[r2SCAN] BaMgF4 (Cmc21): computed band gap = 8.0 eV; vs measured: optical gap 9.5 eV (absorption onset from transmission and excitation spectra)
[GW (G0W0@r²SCAN)] SrS3 (Aea2): computed band gap = 2.8 eV
[HSE06+D3] minyulite (KAl₂(PO₄)₂F·4H₂O): computed band gap = 7.1 eV
[HSE06] strontium hydroxychloride (No. 186): computed band gap = 6.6 eV
[HSE06] monoclinic Ga2S3 (Cc): computed band gap = 2.9 eV; vs measured: band gap 3.4 eV
[HSE06] Sr4OCl6 (P63mc): computed band gap = 6.1 eV
[HSE06] Bi1 Ca2 O6 Y1 (No. 146): computed band gap = 3.8 eV
[HSE06] wurtzite-derived cadmium germanium nitride: computed band gap = 2.3 eV
[r2SCAN] As1 Cd1 P1 Si1 (No. 9): computed band gap = 1.5 eV
[HSE06] Cs2 H2 O4 Si1 (No. 2): computed band gap = 5.6 eV
[HSE06] Pb7Bi4Se13 (C2/m): computed band gap = 0.9 eV; vs measured: band gap 0.29 eV (monoclinic)
[HSE06] Ca1 Cl1 In1 O2 (No. 12): computed band gap = 4.3 eV